First-principles data

crystal	space group	case	theory	remark	result	experimental value
K3CrO8	I-42m, tetragonal	-	vdW-DF2	-	cell volume per atom 15 Å^3/atom	volume 14.14 Å³/atom (173 K, diffraction)
L10 FePt	P4/mmm	+1.5% shear strain between [110] and [001]	PET-OMat-S (machine-learned potential)	-	strain energy 1.043 meV/atom; shearing stress 1.597 GPa	-
Cd3CaO4	Cmmm, orthorhombic	+0.5% biaxial strain in the (001) plane	DFT-PBEsol	-	strain energy 0.365 meV/atom; mean in-plane normal stress in the tension-positive convention 1.055 GPa	-
Cs2USe4	I4/mmm	-	GAM	doubtful: the gap is so narrow that the bands may be crossed or inverted	calculated E_g (direct) 0.125 eV	-
MnFe2Ni	P4/mmm	+1.6% biaxial strain in the (001) plane	DFT-PBEsol	doubtful	ε_⊥ (normal to the (001) plane) -1.554 %	-
Ba6Mo3O14	P3, trigonal	-	DFT-PBEsol	-	N(E) within ~0.4 eV of E_F 0.521 states/eV per atom; spin polarization ratio near the Fermi energy 42.38 %; highest spin magnetic moment among all atomic sites 0.583 μB	-
MgZn2Te3	Cc, monoclinic	-	DFT-HSE06	-	cell volume per atom 31 Å^3/atom	-
MnZnF4	P-1, triclinic	-	DFT-HSE06	not the ground state	calculated E_gap 3.8 eV	-
Ca4Ni4AlCd	Pmmm, orthorhombic	-	PET-OMat-S (machine-learned potential)	without LO-TO splitting	highest optical phonon frequency at Γ 307 cm-1	-
Sc2Ni6B	Fm-3m, cubic	+1.6% uniaxial strain along [110]	DFT (LDA)	-	N(E) within ~0.2 eV of E_F 0.640 states/eV per atom	-
Ba2Au3	R-3m	-	vdW-DF	doubtful: it includes the strain energy of another functional's geometry	E_f -0.8 eV atom⁻¹	-
HfNbMn3Ge4	Fmm2, orthorhombic	-	MACE-MPA-0 (machine-learned potential)	-	E_f -0.3 eV atom⁻¹	-
MgV2Se4	C2/m, monoclinic	-	DFT-PBEsol	-	cell volume per atom 19 Å^3/atom	-
CrCo3S6	R-3	-	MACE-MPA-0 (machine-learned potential)	-	elastic constant C44 44.50 GPa; VRH Poisson's ratio 0.247; aggregate compressional wave velocity V_P 5.485 km s⁻¹; polycrystalline shear wave velocity 3.179 km s⁻¹; Θ_D (elastic) 422.7 K	-
NaIn3As2Se2	P-4m2, tetragonal	-	DFT (LDA)	doubtful: the gap is so narrow that the bands may be inverted	reciprocal of the direction-averaged inverse hole effective mass 0.109 m_e	-
C5FeO5	C2/c, monoclinic	+1% biaxial strain in the (001) plane	GW (G0W0@r2SCAN)	-	calculated E_gap 6.4 eV	-
Heusler Co2MnGa	Fm-3m, cubic	-	MACE-MPA-0 (machine-learned potential)	-	G_H 93.36 GPa; E_VRH 236.9 GPa; elastic constant C11 234.0 GPa; elastic constant C12 138.8 GPa; elastic constant C44 146.2 GPa; VRH Poisson's ratio 0.269	-
InTeCl (indium telluride chloride)	C2/m, monoclinic	-	DFT (LDA)	doubtful: the cells may differ in a second way, such as a distortion that only some of them made, so their differences needn't come from the stated change	calculated E_gap 1.3 eV	-
Y5CoAu4	P4/mmm, tetragonal	-	PET-OMat-S (machine-learned potential)	-	E_f -0.7 eV atom⁻¹	-
MnRhPd6	P4/mmm, tetragonal	-	DFT-r2SCAN	doubtful	bulk modulus B 179 GPa	-
Ca2Au3As4	P4mm, tetragonal	-	DFT-HSE06	doubtful: it includes the strain energy of another functional's geometry	E_f -0.4 eV atom⁻¹	-
Cu2Cr3SbS8	R-3m, rhombohedral	-	DFT-r2SCAN	-	elastic constant C13 59.94 GPa; elastic constant C33 175.8 GPa; elastic constant C44 43.60 GPa; highest spin magnetic moment among all atomic sites 2.864 μB; VRH Poisson's ratio 0.288; aggregate compressional wave velocity V_P 5.929 km s⁻¹	-
MnB4 (manganese tetraboride)	Pnnm, orthorhombic	+2.25% uniaxial strain along [100]	PBEsol+DMFT	-	max. long-lived d moment (PM state) 0.425 μB; largest instantaneous d-shell magnetic moment 1.800 μB; effective mass enhancement 1.750	-
Na3NbS2Se2	Cmm2, orthorhombic	-	RS-DDH	-	calculated E_gap 5.1 eV	-